As measured, FeAsO4 (P21/c) has a formation enthalpy of -899 kJ/mol (298.15 K, calorimetry). Within r2SCAN+U, FeAsO4 (Pnma) is found to have an energy of formation of -1.54 eV per atom.
Within r2SCAN+rVV10, KCd4Ga5S12 (P1) is found to have an energy of formation of -0.90 eV per atom.
ZnGaGeAs3 (P222_1, #17) was studied in DFT-r2SCAN, where its energy of formation equals -0.30 eV per atom.
Zr4N (Pm-3m, #221) (ISPIN = 1) was studied in DFT-r2SCAN, where its energy of formation equals -0.79 eV per atom.
La4GeSe3 (I4/mmm, #139) was studied in DFT-PBEsol, where its energy of formation equals -1.78 eV per atom.
Within HSEsol, Tl7CuSn8P8S32 (P1, #1) is found to have an energy of formation of -0.42 eV per atom.
SrRh3Sb2 (C2/m, #12) was studied in DFT-r2SCAN, where its energy of formation equals -0.67 eV per atom.
Within r2SCANh, Lu6ZnIn5O18 (Cm, #8) is found to have an energy of formation of -2.77 eV per atom.